DFT results

tetragonal PbTiO3 (P4mm), +1% biaxial strain in the (110) plane
functional: PBE
remark: doubtful: it relaxed to a cell whose proportions differ from the given one's by over 8%
mean atomic volume: 14.3 Å3/atom
observed: unstrained PbTiO3 (P4mm): volume = 12.62 Å³/atom (298 K, diffraction)

gallium indium oxide (GaIn₃O₆) (Pm), +3% strain along [100], no Poisson relaxation
functional: PET-OMat-S (machine-learned potential)
energy difference ΔE with respect to the unstrained lattice: 8.335 meV per atom
uniaxial normal stress (compression negative): 6.640 GPa

yttrium scandium indium nitride (YSc₃InN₅) (I4mm)
functional: PBEsol
mean atomic volume: 12.1 Å3/atom

RbFePBr (Cc), +3% strain along [001], no Poisson relaxation
functional: PBEsol
remark: doubtful
DOS within ~0.2 eV of E_F: 0.665 states/eV per atom
energy difference ΔE with respect to the unstrained lattice: 6.516 meV per atom
uniaxial normal stress (compression negative): 2.599 GPa

Nb2AsP (Cm)
functional: LDA
mean atomic volume: 16.2 Å3/atom

In₄P₃As (Amm2), uniaxial strain ε = -2% along [001]
functional: MACE-MPA-0 (machine-learned potential)
mean atomic volume: 27.2 Å3/atom

zirconium titanium nitride (Zr₅TiN₆) (C2/m)
functional: r2SCAN+rVV10
DOS within ~0.4 eV of E_F: 0.353 states/eV per atom

tungsten molybdenum nitride (WMo₃N₄) (P3̄m1), biaxial ε_∥ = +3%, (0001) plane
functional: optB88-vdW
DOS within ~0.2 eV of E_F: 0.416 states/eV per atom

GaAl₃PAs₃ (Cm), +1.6% strain along [010], no Poisson relaxation
functional: WC
calculated lowest direct bandgap: 1.318 eV

CoAl (Cm), -2% biaxial strain in the (010) plane
functional: PBEsol
maximum first-shell bond length around cobalt: 2.828 Å
out-of-plane strain ε_⊥ for the (010) orientation: 1.900 %

In4PAs3 (Pmm2), +1.2% biaxial strain in the (001) plane
functional: PET-OMat-S (machine-learned potential)
energy difference ΔE with respect to the unstrained lattice: 1.821 meV per atom
mean in-plane normal stress in the tension-positive convention: 0.836 GPa

CrSi2 (P6422), -1.2% uniaxial strain along [0001]
functional: r2SCAN
electron effective mass: 0.89 m₀
observed: unstrained CrSi2 (C40, P6222): electron mass = 7 m_e (density-of-states, approximate)